formula & space group & case & functional & result & measured \\
\hline
Na4CrH5 & P4/nmm & - & DFT-r2SCAN & net magnetic moment 0.00 μB/atom & - \\
Th3O4TeSe & I4mm & - & DFT-r2SCAN & calculated band gap 1.30 eV & - \\
Cs2Hf4O9 & R-3m & - & DFT-PBE & density 7.82 g/cm³; energy above competing phases 97 meV/atom; cohesive energy 6.64 eV/atom & - \\
Pb2TiReO6 & Imma & - & r²SCAN+U & net magnetic moment 0.19 μB/atom & - \\
V2H & P42/nmc & - & DFT-r2SCAN & net magnetic moment 0.00 μB/atom & - \\
Li2NiSb & F-43m & - & DFT-r2SCAN & volume 14.2 Å³/atom & - \\
ZnCl2 & R-3m & - & DFT-r2SCAN & volume 22.2 Å³/atom & ZnCl2 (P21/c): volume 25.10 Å³/atom (diffraction) \\
MgAlSiN3 & P21 & - & PBEsol, quasi-harmonic to first order & mean linear thermal expansion at 300 K by PBEsol 3.8 10⁻⁶/K; mean linear thermal expansion from 300 to 1000 K by PBEsol 5.7 10⁻⁶/K; mean Grüneisen parameter at 300 K by PBEsol 0.86 & - \\
LaIr2P2 & P4/nmm & - & DFT-r2SCAN & density 11.44 g/cm³; states at Fermi level 0.36 per eV per atom & - \\
ScZrCoNi & F-43m & - & DFT-PBE & largest atomic moment 0.51 μB; magnetisation 0.05 T; size of the spin polarisation at Fermi level 3 %; lead of parallel spins over the best other order 6 meV per magnetic atom & - \\
Ce3Fe2O9 & P4/mmm & - & DFT-r2SCAN & volume 13.6 Å³/atom & - \\
NaMoF4 & P21/c & - & a study of an altermagnet's splitting in HSE06 (with r²SCAN's k-mesh correction) & mean altermagnetic splitting in HSE06 0.015 eV & - \\
RbK2TbV2O8 & P-3m1 & - & r²SCAN+rVV10 & shear modulus 31 GPa; Young's modulus 77 GPa & - \\
Na2MnSe4 & I-42d & - & DFT-r2SCAN & largest atomic moment 4.23 μB; magnetisation 0.00 T; lead of parallel spins over the best other order -59 meV per magnetic atom & - \\
Cs2ZnCo2Te4 & P42/nnm & transition: Néel & r²SCAN+rVV10 fit to orders, Monte Carlo & Néel temperature by the fit to orders 198 K & - \\
Re2Ni3Si & P63/mmc & - & DFT-r2SCAN & bulk modulus 315 GPa & - \\
Sr24P13N35 & Cm & - & DFT-HSE06 & net magnetic moment 0.00 μB/atom & - \\
TaReO6 & C2/m & - & r²SCAN+rVV10 & density 6.76 g/cm³; energy above competing phases 64 meV/atom; cohesive energy 6.41 eV/atom & - \\
Zr3Fe & C2/m & double counting: fixed, kelvin: 600 & PBEsol+DMFT at 600 K with a fixed double counting, paramagnetic & paramagnet's gap by DMFT 0.0 eV; mass enhancement by DMFT 1.1; electronic heat capacity coefficient γ by DMFT, per formula unit 13.8 mJ/(mol K²); paramagnet's largest lasting local moment along one axis by DMFT 0.3 μB; largest instantaneous local moment along one axis by DMFT 1.80 μB & - \\
LiMnFe2O4 & P-1 & - & r²SCAN+U & volume 10.0 Å³/atom & - \\
CuFeO2 & Pna21 & - & DFT-r2SCAN & density 5.44 g/cm³; energy above competing phases 99 meV/atom; cohesive energy 4.71 eV/atom & CuFeO2 (delafossite, R-3m): density 5.503 g/cm³ (calculated from lattice constants, X-ray cell) \\
MgVBrCl3 & P2/m & - & r²SCAN+U & net magnetic moment 0.00 μB/atom & - \\
CsPF6 & Fm-3m & - & r²SCAN+rVV10 & formation energy -3.02 eV/atom & - \\
hollandite-type KIr4O8 & I4/m & - & DFT-PBE & volume 12.5 Å³/atom & volume 12.23 Å³/atom (110 K, diffraction) \\
CsMgFeSe3 & Cmcm & - & r²SCAN+rVV10 & formation energy -1.08 eV/atom & - \\
KCdBr3 & R-3 & - & G0W0@r²SCAN, before the exciton & calculated band gap by G0W0, before the exciton 5.43 eV & - \\
Zn2MnO3 & Cmc21 & - & DFT-r2SCAN & net magnetic moment 0.00 μB/atom & - \\
Ba2AuAlGe2 & Pmma & - & DFT-PBE & density 6.16 g/cm³; cohesive energy 3.54 eV/atom; states at Fermi level 0.43 per eV per atom & - \\
FePd3 & P63/mmc & double counting: fixed, kelvin: 600 & PBEsol+DMFT at 600 K with a fixed double counting & magnetic ions' share of the states at the poorer edge of the gap by DMFT, taken as 0 if there is no gap or a wide band sets it 0.0 % & - \\
Ca2ZnBi2 & Pmc21 & - & r²SCAN+rVV10 & formation energy -0.77 eV/atom & - \\
MnS & P63/mmc & - & DFT-r2SCAN & calculated least direct gap 1.35 eV & - \\
NaGeH3 & Pnma & - & DFT-r2SCAN & net magnetic moment 0.00 μB/atom & - \\